SrBa$_{2}$B$_{18}$ (P4/mmm, tetragonal), F interstitial defect (F$_{\mathrm{i}}$)
functional: DFT-r2SCAN
binding energy (BE) of one additional F atom: 0.35 eV
relaxation volume Ω$_{rel}$ of an interstitial fluorine atom: 15.1 Å³
net spin moment change of the simulation cell after inserting one fluorine atom: 0.00 Bohr magnetons

Hf$_{4}$Ca$_{4}$O$_{11}$ (Pm, monoclinic)
functional: DFT-r2SCAN
net magnetization: 0.00 μB per atom

Y$_{2}$Si$_{4}$CN$_{6}$ (P2$_{1}$/c, monoclinic)
functional: an optimally tuned hybrid (PBE-based, with a spin-orbit correction)
calculated lowest direct band gap minus fundamental band gap from the optimally tuned hybrid: 0.03 eV

AuZr$_{3}$N (Cmcm, orthorhombic)
functional: DFT-r2SCAN
modulus of rigidity (G): 75 GPa
elastic modulus: 196 GPa

Sc$_{2}$Se$_{3}$ (scandium(III) selenide) (Fddd, orthorhombic), Mg at the Sc position (MgSc)
functional: a hydrogen-like model (on r2SCAN's band mass)
remark: a hydrogen-like estimate
ionisation energy of the defect's deepest level with respect to the closer band edge: 0.01 eV
E$_{A}$ − E$_{V}$ for Mg: 0.01 eV

geikielite (magnesium titanate) (R$\bar{3}$, rhombohedral)
functional: DFT-HSE06
volume: 10.2 Å³/atom
observed: volume 10.25 Å³/atom (diffraction)

In$_{2}$TeS$_{2}$ (I4$_{1}$md, tetragonal)
functional: r2SCAN+rVV10
hole effective mass in the lightest direction: 3.47 m₀
m$_{h}$* along the heaviest direction: 4.28 m₀
energy separation between the VBM and the opposite-spin valence band edge: 0.00 eV
energy separation to the next band at the valence band maximum: 0.47 eV

Al$_{7}$Ba$_{2}$Si (P4mm, tetragonal)
functional: DFT-r2SCAN
ρ$_{calc}$: 3.53 g/cm^3
energy above the convex hull of competing phases: 19 meV/atom
cohesive energy E$_{c}$: 3.67 eV atom⁻¹
density of states at the Fermi level: 0.25 per eV per atom

Sn$_{2}$CuSb$_{3}$ (P3m1, trigonal)
functional: r2SCAN+rVV10
volume: 27.5 Å³/atom

InScS$_{3}$ (I4$_{1}$/amd, tetragonal)
functional: r2SCAN+rVV10
ρ$_{calc}$: 3.68 g/cm^3
energy above the convex hull of competing phases: 34 meV/atom
cohesive energy E$_{c}$: 4.68 eV atom⁻¹

InSe$_{3}$ (P1, triclinic)
functional: DFT-HSE06
calculated smallest valence-to-conduction band separation at the same k-point: 1.54 eV

Ca3MgO4 (Cmmm), interstitial Br
functional: the study of a defect (r2SCAN, against HSE06's band edges)
mid-gap defect formation energy in the most favourable chemical-potential limit: 5.66 eV
interstitial formation energy at mid-gap (elemental reference): 4.58 eV

Ti3O5 (Cmcm), (110) surface
functional: DFT-r2SCAN
E$_{vac}$ − E$_{F}$: 3.43 eV

β-tin monosulfide (Cmcm, orthorhombic), Al interstitial defect (Al$_{\mathrm{i}}$)
functional: the study of a defect (r2SCAN+rVV10, against HSE06's band edges)
mid-gap defect formation energy in the most favourable chemical-potential limit: 2.11 eV
interstitial formation energy at mid-gap (elemental reference): 0.39 eV

Na2CdGe2Se6 (Cc)
functional: DFT-r2SCAN
bulk modulus B$_{0}$: 23 GPa

Al$_{3}$Co$_{4}$Ta (101) surface (I4/mmm, tetragonal)
functional: DFT-r2SCAN
E$_{vac}$ − E$_{F}$: 4.52 eV

ScZr3N4 (Cmmm), neutral N vacancy, N-rich
functional: DFT-r2SCAN
defect formation energy: 3.79 eV

BeZn$_{26}$O$_{27}$ (110) surface (F$\bar{4}$3m, cubic)
functional: DFT-r2SCAN
IP: 6.07 eV

In$_{5}$Y$_{3}$ (Cmcm, orthorhombic)
functional: r2SCAN+rVV10
bulk modulus B$_{0}$: 66 GPa

GeSiS4 (I-4)
functional: DFT-HSE06
ΔE$_{f}$: -0.55 eV atom⁻¹

Ba$_{3}$OTe$_{2}$ (P4/nmm, tetragonal)
functional: r2SCAN+rVV10
ρ$_{calc}$: 4.90 g/cm^3
energy above the convex hull of competing phases: 175 meV/atom
cohesive energy E$_{c}$: 4.63 eV atom⁻¹

VBaTeO$_{6}$ (P$\bar{3}$1c, trigonal)
functional: r2SCAN+U
modulus of rigidity (G): 41 GPa
elastic modulus: 108 GPa

MgZnO2 (Pna21), (120) surface
functional: DFT-r2SCAN
surface energy per unit area: 1.30 J/m2

GaZnTi$_{6}$ (Pmm2, orthorhombic)
functional: DFT-r2SCAN
modulus of rigidity (G): 23 GPa
elastic modulus: 64 GPa